DFT results

InAl$_{2}$N$_{3}$ (indium aluminum nitride) (space group P$\bar{3}$m1), +1.6% uniaxial strain parallel to [11$\bar{2}$0] | DFT (r2SCAN) | mean atomic volume: 9.8 Å3/atom
HfFeNiSi$_{2}$ (hafnium iron nickel silicide) (space group I$\bar{4}$m2), -2.4% uniaxial strain parallel to [001] | DFT (r2SCAN) | avg. transverse strain ε$_{T}$: 0.748 %
TiPtSSe3 (space group P3m1) | rVV10 | DOS within ~0.2 eV of E$_{F}$: 0.370 states/eV per atom | Hill-averaged shear modulus G$_{H}$: 23.60 GPa | modulus of elasticity (Hill average): 59.81 GPa | elastic constant C$_{11}$: 123.2 GPa | elastic constant C$_{12}$: 39.07 GPa | elastic constant C$_{13}$: 22.89 GPa
Zr-Rh-Cu-Sn compound ZrRhCuSn (space group F$\bar{4}$3m) | MACE-MPA-0 (machine-learned potential) | Hill-averaged shear modulus G$_{H}$: 32.07 GPa | modulus of elasticity (Hill average): 90.14 GPa | elastic constant C$_{11}$: 172.1 GPa | elastic constant C$_{12}$: 151.7 GPa | elastic constant C$_{44}$: 65.59 GPa | Poisson's ratio (Voigt–Reuss–Hill average): 0.405
Ti4AuInC2 (space group P-6m2) | AM05 | mean atomic volume: 14.1 Å3/atom
Ta2IrCo3 (space group R-3m) | PET-OMat-S (machine-learned potential) | lowest zone-center optical phonon frequency (negative if imaginary): -74.52 cm-1
CsSiS3 (space group P-1), -1.5% uniaxial strain along [100] | DFT (r2SCAN) | lattice parameter a: 6.120 Å | b lattice parameter: 7.040 Å | c: 7.833 Å | density: 3.022 g/cm3 | average distance from each atom to its closest neighbor: 2.419 Å | minimum distance from S to its nearest neighbors: 2.143 Å
Ba-Ag-Zn compound BaAgZn$_{2}$ (space group R3m) | DFT-PBEsol | bulk elastic modulus: 43 GPa
Sn-Pb compound SnPb$_{3}$ (space group R3m) | PET-OMat-S (machine-learned potential) | heat of formation: 0.23 eV per atom
In5SnBi3Te (space group P1) | DFT (r2SCAN) | computed band gap: 0.00 eV
Nb$_{3}$Se (niobium selenide) (space group Pm$\bar{3}$n) | HSE03 | lowest zone-center optical phonon frequency (negative if imaginary): 112.9 cm-1
ordered NiGe$_{0.5}$Si$_{0.5}$ (space group Pmn2$_{1}$) | PET-OMat-S (machine-learned potential) | Hill-averaged shear modulus G$_{H}$: 57.02 GPa | modulus of elasticity (Hill average): 151.7 GPa | Poisson's ratio (Voigt–Reuss–Hill average): 0.330 | speed of sound (longitudinal, polycrystalline): 5.649 km s⁻¹ | transverse wave speed c$_{T}$ in a polycrystalline solid: 2.846 km s⁻¹ | elastic Debye temperature θ$_{D}$: 405.5 K
PdSe$_{2}$Br$_{2}$Cl$_{4}$ (space group P$\bar{1}$), under 2 GPa pressure | r2SCAN+D3(BJ) | lattice parameter a: 4.992 Å | b lattice parameter: 5.895 Å | c: 8.050 Å | density: 4.184 g/cm3 | average distance from each atom to its closest neighbor: 2.247 Å | minimum distance from Cl to its nearest neighbors: 2.156 Å
ordered Ba$_{0.75}$Sr$_{0.25}$ (space group P$\bar{6}$m2) | DFT (LDA) | DOS within ~0.2 eV of E$_{F}$: 1.435 states/eV per atom
Be$_{3}$ZnSe$_{4}$ (beryllium zinc selenide) (space group P$\bar{4}$3m), under 5 GPa pressure | DFT-PBEsol | mean atomic volume: 17.1 Å3/atom
Li2Ga2SeTe3 (space group C2) | SevenNet-l3i5 (machine-learned potential) | Hill-averaged shear modulus G$_{H}$: 12.20 GPa | modulus of elasticity (Hill average): 31.90 GPa | Poisson's ratio (Voigt–Reuss–Hill average): 0.307 | speed of sound (longitudinal, polycrystalline): 3.158 km s⁻¹ | transverse wave speed c$_{T}$ in a polycrystalline solid: 1.667 km s⁻¹ | elastic Debye temperature θ$_{D}$: 180.4 K
Ba$_{4}$PtP (barium platinum phosphide) (space group P2/m) | DFT (r2SCAN) | mean atomic volume: 48.8 Å3/atom
ordered Mg$_{0.5}$Zn$_{0.5}$S (space group Cm) | DFT (r2SCAN) | average distance from S to its 4 nearest neighbors: 2.394 Å
rhombohedral antimony (space group R$\bar{3}$m), +3% (10$\bar{1}$0) biaxial strain | DFT-PBEsol | DOS within ~0.2 eV of E$_{F}$: 0.100 states/eV per atom | strain energy: 11.40 meV per atom | mean in-plane stress (negative in compression): 1.887 GPa
Fe$_{6}$SbSi (space group P4/mmm) | DFT-PBEsol | DOS within ~0.2 eV of E$_{F}$: 0.759 states/eV per atom | spin polarisation in the vicinity of the Fermi level: -15.65 % | Hill-averaged shear modulus G$_{H}$: 76.80 GPa | modulus of elasticity (Hill average): 205.3 GPa | elastic constant C$_{11}$: 361.9 GPa | elastic constant C$_{12}$: 96.65 GPa
Zr$_{4}$CN (space group Cmmm), +1% (010) biaxial strain | DFT-PBEsol | lowest zone-center optical phonon frequency (negative if imaginary): 63.33 cm-1
HfTiGe2O8 (space group I-4), on the lattice of HfZrGe2O8 | DFT (r2SCAN) | average distance from each atom to its closest neighbor: 1.842 Å | mean distance between the titanium site and the 8 closest atoms: 2.162 Å
CoPt3 (space group Pm-3m) | TM | mean atomic volume: 14.2 Å3/atom [lab value: volume = 14.06 Å³/atom (diffraction)]
FeMn$_{3}$B$_{2}$ (iron manganese boride) (space group Fmm2) | DFT (r2SCAN) | heat of formation: -0.07 eV per atom